Relaxed structures from a DFT study of Ba on Bi's site in SrBi2Ta2O9 (Cmc21)

They can include metastable forms and reference structures, such as a clean host or a free molecule. Learned potentials proposed many of the starting structures, and made any amorphous part.

A periodic cell (BaBi15O72Sr8Ta16, charge -1), relaxed in HSE06 with forces of up to 0.14 eV/Å left:
112
Lattice="0 0 -11.1166 0 11.1055 -5.5583 12.5713 -2.7764 0" pbc="T T T"
O 10.486 8.389 -15.512
O 1.685 8.387 -15.405
O 6.269 8.413 -15.145
O 12.553 3.938 -14.109
O 8.651 4.557 -14.134
O 3.92 7.272 -14.13
Ta 10.488 4.181 -14.013
Ta 2.086 6.963 -14.012
Sr 12.565 6.961 -13.979
Bi 5.065 4.018 -13.521
Bi 7.575 6.745 -13.462
Bi 5.087 9.559 -13.531
O 10.473 2.715 -12.727
O 2.014 5.504 -12.74
O 10.53 8.267 -12.732
O 1.685 2.735 -12.616
O 10.888 5.508 -12.633
O 1.691 8.285 -12.629
O 6.334 2.74 -12.413
O 6.294 8.221 -12.369
O 6.298 5.459 -12.343
O 3.916 3.914 -11.428
O 8.66 6.62 -11.384
O 8.633 1.02 -11.31
O 12.556 1.621 -11.282
O 3.92 9.35 -11.327
O 0.004 9.946 -11.289
Sr 0.006 1.393 -11.208
Ta 10.475 1.386 -11.223
Ta 2.086 4.179 -11.24
Sr 12.57 4.156 -11.211
Ta 10.491 6.931 -11.226
Ta 2.096 9.703 -11.221
Ba 4.605 1.322 -10.96
Bi 7.542 -1.214 -10.68
Bi 7.46 4.23 -10.701
Bi 5.067 7.133 -10.748
O 2.072 5.628 -9.951
O 10.871 0.048 -9.853
O 2.172 0.086 -9.947
O 1.774 2.819 -9.862
O 10.465 2.843 -9.941
O 10.879 5.593 -9.854
O 10.503 8.39 -9.945
O 1.679 8.374 -9.846
O 6.291 5.674 -9.594
O 6.285 8.465 -9.588
O 6.297 -0.017 -9.468
O 6.353 2.904 -9.436
O 8.661 -1.064 -8.557
O 0.009 1.158 -8.568
O 3.922 7.312 -8.586
O 8.662 4.567 -8.522
O 0.002 6.703 -8.523
Ta 2.091 6.957 -8.45
Ta 10.495 -1.374 -8.447
Ta 2.086 1.41 -8.403
O 3.898 1.774 -8.361
Sr -0.001 4.186 -8.437
Ta 10.487 4.183 -8.443
Sr 0 9.739 -8.439
Bi 7.439 1.23 -8.045
Bi 5.042 3.904 -7.993
Bi 5.078 9.488 -7.979
Bi 7.545 6.695 -7.95
O 2.044 -0.072 -7.157
O 10.479 2.713 -7.168
O 2.094 5.488 -7.176
O 10.485 8.266 -7.175
O 10.894 -0.045 -7.073
O 1.622 2.743 -7.056
O 10.914 5.515 -7.072
O 1.701 8.292 -7.069
O 6.268 -0.095 -6.77
O 6.251 2.618 -6.766
O 6.318 5.381 -6.803
O 6.252 8.149 -6.807
O 3.899 3.767 -5.766
O 8.66 6.562 -5.806
O 3.931 9.393 -5.779
O 8.658 0.988 -5.738
Ta 10.476 1.378 -5.671
O 12.565 1.647 -5.73
Sr 12.569 4.147 -5.654
Ta 2.082 4.161 -5.67
Ta 10.488 6.937 -5.675
Ta 2.084 9.707 -5.666
O 0.02 9.984 -5.743
Sr 12.561 -1.41 -5.638
Bi 7.566 -1.136 -5.164
Bi 5.043 1.572 -5.193
Bi 7.544 4.327 -5.179
Bi 5.052 7.092 -5.161
O 2.1 0.064 -4.374
O 10.462 2.838 -4.385
O 2.081 5.625 -4.396
O 10.907 0.04 -4.295
O 1.686 2.823 -4.283
O 10.887 5.603 -4.304
O 6.278 2.896 -4.052
O 6.307 0.146 -4.008
O 6.319 5.661 -4.036
O 8.662 -1.025 -3.046
O 0.008 1.148 -2.951
Ta 10.489 -1.368 -2.892
Ta 2.09 1.415 -2.896
Sr 12.565 1.414 -2.879
O 3.929 1.777 -2.918
Bi 7.526 1.235 -2.354
O 2.123 -0.032 -1.584
O 10.869 -0.039 -1.511
O 6.338 -0.175 -1.266

A periodic cell (BaBi15O72Sr8Ta16, net moment 1 μB), relaxed in HSE06:
112
Lattice="0 0 -11.1166 0 11.1055 -5.5583 12.5713 -2.7764 0" pbc="T T T"
O 10.466 8.393 -15.501
O 1.685 8.382 -15.417
O 6.255 8.401 -15.143
O 8.647 4.537 -14.154
O 12.551 3.935 -14.13
O 3.921 7.282 -14.131
Ta 10.496 4.18 -14.026
Ta 2.084 6.97 -14.019
Sr 12.555 6.962 -13.997
Bi 5.058 3.995 -13.501
Bi 7.562 6.765 -13.465
Bi 5.078 9.539 -13.529
O 10.471 2.728 -12.728
O 2.006 5.523 -12.74
O 10.88 5.516 -12.652
O 1.693 8.305 -12.652
O 10.542 8.286 -12.729
O 1.685 2.759 -12.644
O 6.348 2.745 -12.381
O 6.286 8.207 -12.367
O 6.3 5.457 -12.347
O 3.908 3.916 -11.443
O 8.656 6.623 -11.39
O 8.634 1.021 -11.325
O 12.549 1.632 -11.282
O 3.918 9.341 -11.321
O 0.009 9.956 -11.305
Sr -0.001 1.403 -11.232
Ta 10.48 1.394 -11.23
Ta 2.082 4.189 -11.248
Sr 12.568 4.167 -11.225
Ta 10.492 6.936 -11.238
Ta 2.093 9.714 -11.231
Ba 4.584 1.324 -10.953
Bi 7.507 -1.24 -10.704
Bi 7.437 4.273 -10.718
Bi 5.026 7.131 -10.74
O 2.079 5.633 -9.952
O 10.864 0.043 -9.864
O 2.209 0.085 -9.926
O 1.754 2.819 -9.887
O 10.459 2.84 -9.936
O 10.872 5.597 -9.871
O 1.672 8.38 -9.867
O 10.508 8.385 -9.945
O 6.254 5.67 -9.596
O 6.279 8.439 -9.584
O 6.295 -0.031 -9.453
O 6.305 2.93 -9.42
O 0.027 1.154 -8.579
O 3.912 7.338 -8.585
Ta 10.491 -1.365 -8.455
O 8.66 -1.037 -8.496
Sr 12.559 1.437 -8.474
O 12.565 3.953 -8.547
Ta 10.483 4.198 -8.454
O 8.661 4.582 -8.524
Ta 2.071 6.98 -8.466
Sr 12.566 6.979 -8.453
Ta 2.049 1.429 -8.414
O 3.88 1.904 -8.343
Bi 7.51 1.124 -8
Bi 7.523 6.675 -7.963
Bi 5.048 9.457 -7.959
Bi 5.086 3.808 -7.876
O 10.503 2.73 -7.164
O 2.038 5.529 -7.184
O 10.515 8.289 -7.168
O 2.079 -0.034 -7.15
O 10.929 -0.025 -7.092
O 1.589 2.767 -7.078
O 10.912 5.537 -7.085
O 1.691 8.323 -7.088
O 6.287 5.344 -6.82
O 6.247 8.138 -6.789
O 6.278 -0.129 -6.74
O 6.295 2.549 -6.725
O 3.913 3.846 -5.979
O 8.669 0.964 -5.782
O 8.651 6.569 -5.821
O 3.922 9.388 -5.79
Ta 10.475 1.377 -5.688
Ta 2.04 4.188 -5.7
Sr 12.561 4.171 -5.674
O 0.022 4.435 -5.707
Ta 10.473 6.944 -5.683
Ta 2.071 9.713 -5.666
O 0.022 9.996 -5.717
Sr 12.564 -1.409 -5.642
Bi 7.579 -1.213 -5.139
Bi 5.094 1.468 -5.147
Bi 7.563 4.303 -5.104
Bi 5.022 7.075 -5.143
O 2.109 0.058 -4.364
O 10.452 2.829 -4.394
O 2.123 5.622 -4.403
O 10.907 0.044 -4.313
O 1.78 2.832 -4.318
O 10.874 5.604 -4.319
O 6.333 0.109 -4.005
O 6.279 2.872 -4.031
O 6.308 5.655 -4.034
O 8.667 -1.039 -3.045
O 0.023 1.179 -2.978
Ta 10.499 -1.362 -2.901
Ta 2.107 1.418 -2.899
O 3.952 1.748 -2.87
Sr 0.003 4.186 -2.89
Bi 7.548 1.225 -2.3
O 2.112 -0.004 -1.564
O 10.87 -0.023 -1.529
O 6.343 -0.197 -1.248

A periodic cell (BaBi15O72Sr8Ta16, charge +2, net moment 1 μB), relaxed in HSE06:
112
Lattice="0 0 -11.1166 0 11.1055 -5.5583 12.5713 -2.7764 0" pbc="T T T"
O 10.443 8.398 -15.487
O 1.687 8.348 -15.4
O 6.253 8.367 -15.078
O 8.636 4.569 -14.164
O 12.528 3.942 -14.085
O 3.918 7.213 -14.063
Ta 10.477 4.178 -13.996
Ta 2.072 6.965 -13.974
Sr 12.566 6.958 -13.981
Bi 4.98 4.251 -13.563
Bi 7.522 6.863 -13.618
Bi 5.074 9.567 -13.539
O 10.437 2.703 -12.722
O 1.985 5.515 -12.707
O 10.501 8.271 -12.725
O 1.658 2.74 -12.63
O 10.831 5.506 -12.613
O 1.682 8.313 -12.619
O 6.245 2.677 -12.409
O 6.359 5.482 -12.405
O 6.302 8.234 -12.339
O 3.901 3.899 -11.509
O 8.676 0.865 -11.365
O 12.543 1.621 -11.264
O 8.63 6.69 -11.304
O 12.539 7.18 -11.26
O 3.939 9.339 -11.269
Sr 0.013 1.379 -11.184
Ta 10.497 1.383 -11.21
Ta 2.082 4.157 -11.236
Sr 12.555 4.155 -11.209
Ta 10.565 6.978 -11.215
Ta 2.134 9.698 -11.202
O 6.442 2.832 -11.135
Ba 4.382 1.124 -11.027
Bi 7.534 -1.173 -10.679
Bi 7.861 4.77 -10.744
Bi 5.049 7.093 -10.714
O 2.124 0.037 -9.893
O 1.771 2.786 -9.875
O 10.43 2.832 -9.937
O 2.071 5.602 -9.925
O 10.822 5.588 -9.863
O 1.662 8.36 -9.852
O 10.469 8.413 -9.936
O 10.878 0.04 -9.84
O 6.371 5.693 -9.602
O 6.268 8.44 -9.566
O 6.268 -0.016 -9.451
O 8.639 4.574 -8.56
O 3.923 7.303 -8.58
O 12.562 -1.622 -8.533
O 12.543 3.945 -8.527
Sr 0.005 4.186 -8.456
Ta 2.081 6.952 -8.463
Ta 10.521 -1.359 -8.433
O 8.66 -0.965 -8.448
Ta 2.092 1.407 -8.381
O 3.903 1.761 -8.421
Ta 10.496 4.173 -8.417
Sr 12.563 6.937 -8.424
Bi 5.032 9.456 -7.973
Bi 7.577 1.056 -7.905
Bi 7.522 6.719 -7.825
Bi 4.927 3.934 -7.717
O 10.478 2.708 -7.161
O 2.063 5.516 -7.159
O 10.483 8.258 -7.16
O 2.045 -0.052 -7.1
O 10.928 -0.031 -7.061
O 1.64 2.761 -7.064
O 10.864 5.512 -7.057
O 1.691 8.302 -7.078
O 6.253 2.602 -6.784
O 6.205 8.158 -6.759
O 6.31 -0.176 -6.73
O 6.234 5.424 -6.715
O 3.904 3.866 -5.86
O 8.646 0.964 -5.835
O 3.908 9.418 -5.758
Ta 10.471 1.364 -5.66
Ta 2.003 4.189 -5.653
O 0.005 4.428 -5.719
O 8.625 6.56 -5.745
O 12.568 7.183 -5.72
Ta 2.036 9.67 -5.652
Sr 0.013 1.38 -5.642
Sr 12.54 4.165 -5.638
Ta 10.463 6.936 -5.64
Bi 7.536 -1.324 -5.223
Bi 4.995 7.102 -5.159
Bi 5.091 1.522 -5.056
Bi 7.553 4.295 -5.078
O 10.438 2.83 -4.39
O 2.076 5.602 -4.356
O 2.097 0.036 -4.331
O 10.887 0.052 -4.289
O 1.726 2.813 -4.297
O 10.874 5.604 -4.29
O 6.37 0.081 -4.028
O 6.219 2.954 -3.959
O 6.285 5.685 -4.001
O 12.565 -1.639 -2.972
O 8.671 -0.987 -2.954
Ta 10.558 -1.387 -2.861
Ta 2.102 1.408 -2.885
Sr 12.561 1.423 -2.856
O 3.94 1.751 -2.892
Bi 7.737 0.916 -2.422
O 2.105 0.005 -1.526
O 10.919 -0.043 -1.516
O 6.368 -0.225 -1.278

A periodic cell (BaBi15O72Sr8Ta16, charge +3), relaxed in DD-RSH-CAM with forces of up to 0.28 eV/Å left:
112
Lattice="0 0 -11.1166 0 11.1055 -5.5583 12.5713 -2.7764 0" pbc="T T T"
O 10.501 8.341 -15.459
O 1.665 8.322 -15.417
O 6.254 8.407 -15.101
O 8.702 4.566 -14.179
O 0.009 6.689 -14.054
O 3.906 7.246 -14.138
Ta 10.52 4.165 -13.999
Ta 2.068 6.948 -13.981
Sr 0.005 9.726 -13.99
Bi 5.044 4.359 -13.771
Bi 7.576 6.879 -13.592
Bi 5.115 9.575 -13.486
O 10.515 2.722 -12.673
O 2.092 5.514 -12.678
O 10.505 8.297 -12.68
O 1.841 2.754 -12.624
O 10.882 5.515 -12.644
O 1.701 8.306 -12.632
O 6.4 5.495 -12.516
O 6.332 8.229 -12.353
O 5.696 2.941 -12.145
O 4.085 4.301 -11.391
O 8.672 6.495 -11.355
O 8.664 0.943 -11.282
O 0.075 4.357 -11.283
O 12.524 7.148 -11.282
O 3.923 9.388 -11.281
Sr 0.034 1.347 -11.205
Ta 10.457 1.352 -11.215
Ta 1.955 4.172 -11.221
Sr 12.549 4.164 -11.217
Ta 10.579 6.941 -11.217
Ta 2.111 9.679 -11.209
Ba 4.444 0.977 -10.988
O 5.145 3.523 -10.986
Bi 7.704 4.692 -10.818
Bi 5.016 7.152 -10.691
Bi 7.58 -1.188 -10.587
O 2.107 0.004 -9.89
O 10.926 0.022 -9.875
O 1.872 2.775 -9.904
O 10.566 2.785 -9.916
O 2.033 5.579 -9.897
O 10.885 5.569 -9.872
O 1.662 8.339 -9.874
O 10.479 8.365 -9.888
O 6.39 5.791 -9.646
O 6.232 8.518 -9.59
O 6.329 -0.004 -9.42
O 8.678 4.548 -8.665
O 0.007 1.169 -8.552
O 3.901 7.331 -8.627
O 8.71 -0.982 -8.528
O 0.004 6.729 -8.497
Ta 2.055 6.942 -8.456
Ta 10.563 -1.38 -8.443
Ta 2.11 1.383 -8.377
Sr 12.566 1.408 -8.43
O 3.91 1.688 -8.397
Ta 10.501 4.167 -8.447
Sr 0.005 9.709 -8.438
Bi 5.018 9.407 -7.965
Bi 7.618 1.077 -7.854
Bi 7.524 6.68 -7.837
Bi 4.956 3.882 -7.673
O 1.997 -0.046 -7.086
O 10.938 -0.029 -7.085
O 10.51 2.734 -7.132
O 1.664 2.759 -7.084
O 2.081 5.526 -7.132
O 10.864 5.522 -7.091
O 1.702 8.306 -7.091
O 10.488 8.294 -7.119
O 6.281 2.555 -6.788
O 6.321 5.338 -6.755
O 6.174 8.092 -6.816
O 6.394 -0.216 -6.724
O 8.694 0.954 -5.833
O 3.919 3.837 -5.846
Sr 0.029 1.36 -5.655
Ta 10.512 1.352 -5.666
Sr 12.545 4.14 -5.67
Ta 2.019 4.168 -5.657
O 0.031 4.395 -5.737
O 8.661 6.499 -5.734
Ta 10.491 6.907 -5.651
O 3.894 9.338 -5.732
Ta 2.016 9.646 -5.651
O 0.005 9.936 -5.747
Bi 7.56 -1.289 -5.19
Bi 7.623 4.353 -5.093
Bi 4.963 7.193 -5.138
Bi 5.095 1.522 -5.006
O 10.518 2.777 -4.35
O 1.987 -0.003 -4.317
O 10.921 0.012 -4.313
O 1.73 2.786 -4.304
O 2.067 5.558 -4.337
O 10.924 5.562 -4.313
O 6.444 0.141 -4.032
O 6.343 5.705 -4.023
O 6.207 3.008 -3.934
O 3.943 1.595 -3.036
O 12.567 -1.596 -2.896
Ta 10.576 -1.39 -2.86
O 8.714 -0.875 -2.928
Ta 2.119 1.373 -2.898
Sr 0.006 4.172 -2.901
Bi 7.68 0.905 -2.376
O 2.118 0.001 -1.509
O 10.925 -0.007 -1.508
O 6.376 -0.259 -1.259

A periodic cell (BaBi15O72Sr8Ta16, charge +1), relaxed in DD-RSH-CAM with forces of up to 0.13 eV/Å left:
112
Lattice="0 0 -11.1166 0 11.1055 -5.5583 12.5713 -2.7764 0" pbc="T T T"
O 10.477 8.378 -15.478
O 1.679 8.361 -15.426
O 6.232 8.401 -15.092
O 8.674 4.578 -14.165
O 12.534 3.956 -14.119
O 3.889 7.248 -14.101
Ta 10.511 4.187 -14.006
Ta 2.058 6.973 -13.996
Sr 12.561 6.971 -13.992
Bi 7.555 6.858 -13.522
Bi 5.071 9.55 -13.465
Bi 5.042 4.119 -13.404
O 10.48 2.735 -12.712
O 1.655 2.757 -12.655
O 1.95 5.547 -12.712
O 1.665 8.322 -12.651
O 10.578 8.313 -12.712
O 10.868 5.528 -12.644
O 6.408 5.457 -12.374
O 6.287 2.707 -12.296
O 6.262 8.183 -12.348
O 3.852 3.934 -11.505
O 8.704 0.892 -11.378
O 8.668 6.714 -11.42
O 12.543 1.622 -11.286
O 12.548 7.161 -11.261
O 3.897 9.36 -11.337
Sr 0.013 1.382 -11.21
Ta 10.515 1.389 -11.218
Ta 2.04 4.181 -11.242
Sr 12.552 4.174 -11.214
Ta 10.534 6.972 -11.228
Ta 2.092 9.71 -11.222
Ba 4.477 1.203 -10.997
O 6.345 2.94 -10.893
Bi 7.791 4.614 -10.785
Bi 5.087 7.091 -10.662
Bi 7.528 -1.207 -10.601
O 2.113 0.049 -9.914
O 10.892 0.038 -9.865
O 1.751 2.802 -9.894
O 10.481 2.813 -9.923
O 2.031 5.604 -9.924
O 10.802 5.59 -9.882
O 1.673 8.364 -9.873
O 10.487 8.396 -9.921
O 6.426 5.708 -9.619
O 6.253 8.463 -9.564
O 6.308 -0.01 -9.414
O 12.57 -1.602 -8.58
O 3.899 7.296 -8.593
O 8.692 -0.99 -8.487
O 12.548 3.977 -8.549
Sr 0 4.213 -8.463
O 8.648 4.516 -8.532
Ta 2.059 6.967 -8.468
Ta 10.545 -1.354 -8.448
Ta 2.067 1.421 -8.402
O 3.867 1.782 -8.412
Ta 10.486 4.181 -8.429
Sr 12.557 6.948 -8.449
Bi 7.563 1.041 -7.876
Bi 5.033 9.414 -7.897
Bi 7.53 6.648 -7.812
Bi 4.943 3.887 -7.704
O 2.019 5.538 -7.16
O 1.996 -0.028 -7.118
O 10.938 -0.012 -7.091
O 10.529 2.736 -7.145
O 1.618 2.776 -7.087
O 10.873 5.537 -7.091
O 1.689 8.321 -7.099
O 10.507 8.298 -7.149
O 6.222 2.535 -6.794
O 6.19 8.085 -6.768
O 6.356 -0.22 -6.71
O 6.276 5.353 -6.724
O 3.878 3.868 -5.902
O 8.683 0.962 -5.838
O 8.664 6.55 -5.763
O 3.889 9.428 -5.799
Sr 0.005 1.369 -5.656
Ta 10.492 1.372 -5.669
Ta 1.996 4.191 -5.669
Sr 12.547 4.171 -5.669
O 0.008 4.424 -5.72
Ta 10.485 6.942 -5.655
Ta 2.037 9.693 -5.663
O -0.001 9.962 -5.74
Bi 7.553 -1.275 -5.12
Bi 5.028 7.067 -5.085
Bi 5.106 1.515 -4.996
Bi 7.567 4.311 -5.012
O 10.468 2.815 -4.376
O 2.058 5.598 -4.367
O 2.066 0.039 -4.346
O 10.908 0.041 -4.316
O 1.727 2.814 -4.319
O 10.89 5.597 -4.318
O 6.387 0.107 -4.003
O 6.334 5.704 -3.992
O 6.24 2.933 -3.944
O 12.565 -1.618 -2.986
O 8.696 -0.933 -2.969
Ta 10.553 -1.368 -2.873
Ta 2.074 1.41 -2.895
Sr 12.567 1.431 -2.882
O 3.913 1.727 -2.91
Bi 7.702 0.972 -2.302
O 2.064 0.018 -1.542
O 10.929 -0.022 -1.54
O 6.383 -0.264 -1.243

A periodic cell (BaBi15O72Sr8Ta16, charge -1), relaxed in DD-RSH-CAM with forces of up to 0.10 eV/Å left:
112
Lattice="0 0 -11.1166 0 11.1055 -5.5583 12.5713 -2.7764 0" pbc="T T T"
O 10.517 8.361 -15.499
O 1.682 8.372 -15.434
O 6.239 8.448 -15.148
O 3.893 7.263 -14.158
O 12.557 3.952 -14.12
O 8.681 4.55 -14.147
Ta 10.506 4.182 -14.023
Ta 2.067 6.962 -14.022
Sr 12.566 6.963 -14.001
Bi 5.067 4.019 -13.461
Bi 5.095 9.561 -13.468
Bi 7.582 6.743 -13.396
O 10.512 2.743 -12.713
O 1.993 5.535 -12.721
O 10.894 5.526 -12.662
O 1.682 8.303 -12.66
O 10.568 8.295 -12.719
O 1.665 2.755 -12.647
O 6.295 2.701 -12.411
O 6.266 8.18 -12.369
O 6.337 5.425 -12.34
O 3.879 3.896 -11.447
O 8.69 6.634 -11.409
O 3.892 9.36 -11.355
O 8.663 1.038 -11.328
O 12.557 1.614 -11.294
O 0.003 9.935 -11.303
Sr 0.002 1.388 -11.229
Ta 10.498 1.385 -11.234
Ta 2.06 4.179 -11.248
Sr 0.001 6.931 -11.235
Ta 10.52 6.933 -11.233
Ta 2.076 9.704 -11.233
Ba 4.602 1.307 -10.929
Bi 5.072 7.146 -10.69
Bi 7.553 -1.221 -10.615
Bi 7.476 4.242 -10.612
O 10.881 0.035 -9.881
O 2.139 0.065 -9.934
O 1.749 2.805 -9.888
O 10.505 2.82 -9.927
O 2.049 5.603 -9.935
O 10.892 5.581 -9.882
O 1.675 8.359 -9.878
O 10.536 8.365 -9.934
O 6.324 5.711 -9.591
O 6.255 8.503 -9.592
O 6.33 0.003 -9.45
O 6.347 2.929 -9.402
O 8.69 -1.085 -8.599
O 0.001 1.168 -8.59
O 8.693 4.563 -8.57
O 3.896 7.318 -8.606
Ta 10.523 -1.374 -8.458
Sr 12.566 1.417 -8.455
Ta 10.514 4.185 -8.455
O 0.005 6.718 -8.539
Ta 2.074 6.958 -8.462
Sr 0.004 9.745 -8.458
Ta 2.06 1.416 -8.413
O 3.862 1.785 -8.387
Bi 7.431 1.224 -7.997
Bi 5.032 3.882 -7.95
Bi 7.547 6.684 -7.889
Bi 5.075 9.468 -7.921
O 10.51 2.742 -7.154
O 2.06 5.519 -7.159
O 10.521 8.291 -7.161
O 2.008 -0.041 -7.144
O 10.897 -0.028 -7.103
O 1.608 2.761 -7.087
O 10.919 5.529 -7.103
O 1.695 8.309 -7.098
O 6.303 -0.135 -6.76
O 6.2 2.569 -6.765
O 6.36 5.328 -6.806
O 6.215 8.1 -6.809
O 8.684 0.99 -5.752
O 3.865 3.76 -5.783
O 8.688 6.566 -5.825
O 3.902 9.423 -5.801
O 0.018 9.97 -5.753
Sr 12.56 -1.411 -5.658
Ta 10.492 1.377 -5.678
O 12.562 1.634 -5.743
Sr 12.569 4.144 -5.671
Ta 2.06 4.16 -5.68
Ta 10.506 6.937 -5.684
Ta 2.063 9.707 -5.676
Bi 7.576 -1.119 -5.109
Bi 5.039 1.583 -5.123
Bi 7.541 4.335 -5.114
Bi 5.05 7.087 -5.094
O 2.066 0.039 -4.362
O 10.498 2.814 -4.372
O 2.045 5.598 -4.38
O 10.912 0.026 -4.322
O 1.67 2.806 -4.312
O 10.896 5.587 -4.331
O 6.233 2.944 -4.051
O 6.347 0.184 -4.006
O 6.346 5.698 -4.038
O 8.69 -1.036 -3.059
O 0.003 1.159 -2.966
Ta 10.51 -1.369 -2.9
Ta 2.065 1.418 -2.907
Sr 12.563 1.421 -2.901
O 3.893 1.77 -2.93
Bi 7.526 1.224 -2.283
O 2.082 0.001 -1.567
O 10.879 -0.022 -1.539
O 6.366 -0.21 -1.26

A periodic cell (BaBi15O72Sr8Ta16, net moment 1 μB), relaxed in DD-RSH-CAM:
112
Lattice="0 0 -11.1166 0 11.1055 -5.5583 12.5713 -2.7764 0" pbc="T T T"
O 10.494 8.372 -15.491
O 1.685 8.371 -15.443
O 6.229 8.432 -15.14
O 8.676 4.525 -14.169
O 3.896 7.276 -14.153
O 12.558 3.946 -14.144
Ta 10.515 4.18 -14.035
Ta 2.067 6.97 -14.026
Sr 12.557 6.966 -14.014
Bi 5.057 3.985 -13.454
Bi 5.077 9.538 -13.472
Bi 7.563 6.753 -13.413
O 10.511 2.75 -12.717
O 1.669 2.773 -12.67
O 1.982 5.546 -12.727
O 10.891 5.529 -12.677
O 1.681 8.316 -12.675
O 10.565 8.308 -12.717
O 6.305 2.697 -12.386
O 6.341 5.407 -12.351
O 6.252 8.158 -12.37
O 3.878 3.899 -11.466
O 8.684 6.606 -11.41
O 3.891 9.36 -11.354
O 8.662 1.038 -11.345
O 12.553 1.619 -11.293
Ta 2.063 4.187 -11.256
O 0.003 9.94 -11.313
Sr 0.001 1.397 -11.246
Ta 10.503 1.394 -11.238
Sr 12.57 4.164 -11.244
Ta 10.517 6.936 -11.244
Ta 2.074 9.715 -11.243
Ba 4.582 1.308 -10.917
Bi 7.461 4.332 -10.66
Bi 5.029 7.153 -10.683
Bi 7.518 -1.236 -10.637
O 10.875 0.035 -9.888
O 2.166 0.073 -9.921
O 1.745 2.807 -9.908
O 10.502 2.821 -9.927
O 2.055 5.61 -9.94
O 10.883 5.586 -9.894
O 1.668 8.368 -9.894
O 10.535 8.365 -9.936
O 6.324 5.757 -9.616
O 6.236 8.497 -9.585
O 6.326 -0.011 -9.435
O 6.264 2.995 -9.43
O 0.012 1.168 -8.595
O 12.567 3.971 -8.561
O 8.686 4.583 -8.567
O 3.888 7.344 -8.602
Ta 10.519 -1.366 -8.464
O 8.688 -1.032 -8.528
Sr 12.557 1.443 -8.492
Ta 10.502 4.199 -8.462
Ta 2.054 6.982 -8.476
Sr 12.567 6.981 -8.468
Ta 2.039 1.431 -8.418
O 3.851 1.865 -8.352
Bi 7.516 1.09 -7.937
Bi 7.526 6.668 -7.89
Bi 5.044 9.45 -7.893
Bi 5.056 3.777 -7.822
O 10.533 2.752 -7.155
O 2.007 5.554 -7.172
O 10.552 8.307 -7.158
O 2.018 -0.016 -7.14
O 10.934 -0.011 -7.115
O 1.577 2.781 -7.104
O 10.915 5.547 -7.108
O 1.686 8.337 -7.111
O 6.323 5.298 -6.819
O 6.205 8.097 -6.789
O 6.322 -0.186 -6.731
O 6.247 2.492 -6.73
O 3.886 3.851 -5.999
O 8.691 0.973 -5.809
O 8.679 6.575 -5.825
O 3.898 9.418 -5.809
Sr 12.564 -1.412 -5.662
Ta 10.488 1.377 -5.694
Ta 2.011 4.188 -5.709
Sr 12.56 4.171 -5.688
O 0.022 4.423 -5.722
Ta 10.492 6.944 -5.687
Ta 2.055 9.716 -5.674
O 0.02 9.979 -5.725
Bi 7.583 -1.209 -5.069
Bi 5.099 1.472 -5.078
Bi 7.559 4.31 -5.064
Bi 5.032 7.07 -5.087
O 2.073 0.038 -4.357
O 10.491 2.809 -4.385
O 2.089 5.597 -4.393
O 10.91 0.033 -4.337
O 1.765 2.819 -4.343
O 10.886 5.592 -4.338
O 6.372 0.148 -4.001
O 6.238 2.92 -4.043
O 6.341 5.688 -4.034
O 8.694 -1.053 -3.054
O 0.018 1.19 -2.998
Ta 10.519 -1.363 -2.905
Ta 2.084 1.419 -2.906
O 3.922 1.736 -2.896
Sr -0.001 4.192 -2.906
Bi 7.549 1.22 -2.232
O 2.07 0.02 -1.557
O 10.881 -0.009 -1.552
O 6.368 -0.222 -1.228
